Simulation summary

Pb2Sn4Se3Te3 [P2/m, no. 10], -3.6% biaxial (001) strain at constant perpendicular cell length | LAK | calculated energy gap 0.00 eV
thallium antimony disulfide [R-3m, no. 166] | r2SCANh | calculated energy gap 0.69 eV [measured: TlSbS2 (P-1): band gap 1.67 eV (direct)]
cubic strontium titanium trioxide | r2SCAN+D3(BJ) | calculated energy gap 2.28 eV [measured: band gap 3.2 eV (cubic perovskite)]
InAlAsSb [P3m1, no. 156] | RPBE | calculated energy gap 0.00 eV
TaMnIrAl [F-43m, no. 216] | RPBE (remark: doubtful: so small a gap may close between the k-points) | calculated energy gap 0.07 eV
zinc germanium dinitride [R3m, no. 160], pressure: 12 GPa | LAK (remark: doubtful: the gap is so narrow that the bands may be crossed or inverted) | calculated energy gap 0.11 eV [measured: ZnGeN2 (Pna21) at ambient pressure: band gap 3.3 eV (approximate value)]
α-gallium mononitride | GW (G₀W₀@PBEsol) | calculated energy gap 3.16 eV [measured: band gap 3.4 eV (hexagonal)]
Ba2ZrTiO6 [Fm-3m, no. 225], +3% [001] uniaxial strain, lateral dimensions fixed | GW (G₀W₀@PBE) | calculated energy gap 3.70 eV [measured: unstrained Ba2ZrTiO6 (alloy, Pm-3m): band gap 3.3 eV (diffuse reflectance)]
TaWN2 [P-6m2], -1.5% biaxial strain in the (10-10) plane | PBE | calculated energy gap 0.00 eV
Zr3Si3N8 [R3, no. 146] | HSE06@PBE | calculated energy gap 3.79 eV
Hf2SSe3 [P3m1, no. 156], +2% biaxial (0001) strain at constant perpendicular cell length | HSE06 | calculated energy gap 1.27 eV [measured: unstrained Hf2SSe3 (alloy, P-3m1): band gap 1.35 eV (300 K, optical absorption edge)]
GaAlNAs [Pmm2, no. 25], -0.75% axial strain in the [100] direction | PW91 | calculated energy gap 0.00 eV
Ga2Ge2O7 [C2/c, no. 15] | PBE | calculated energy gap 2.49 eV
Al3GaO6 [R3, no. 146] | PBE | calculated energy gap 4.53 eV [measured: Al3GaO6 (alloy, R-3c): band gap 7.88 eV (film, XPS energy-loss onset)]
HfZrS4 [P2/m, no. 10], (100) in-plane biaxial strain of -2% | PBE0@PBE | calculated energy gap 2.11 eV
alpha-MoSi2 [I4/mmm] | TPSS | calculated energy gap 0.00 eV
Sc3AlN4 [Cm, no. 8] | r2SCAN | calculated energy gap 1.26 eV
rubidium triiodoplumbate [Pm-3m, no. 221], pressure: 2 GPa | PBE | calculated energy gap 1.09 eV
In5PAs4 [Cm, no. 8], (001) in-plane biaxial strain of -1.5% | r2SCAN | calculated energy gap 0.29 eV
HfNb4N5 [Immm, no. 71], pressure: 10 GPa | PBE | calculated energy gap 0.00 eV
SnWO5 [I4mm, no. 107] | LDA | calculated energy gap 2.09 eV
SnSiO4 [C2, no. 5], +1% axial strain in the [100] direction | HSE06@PBE | calculated energy gap 4.66 eV
Lu2AsBi [R-3m], on the lattice of Lu2PBi | SCAN | calculated energy gap 0.00 eV
LiGaCl4 [C2/m] | HSE06@PBE | calculated energy gap 4.53 eV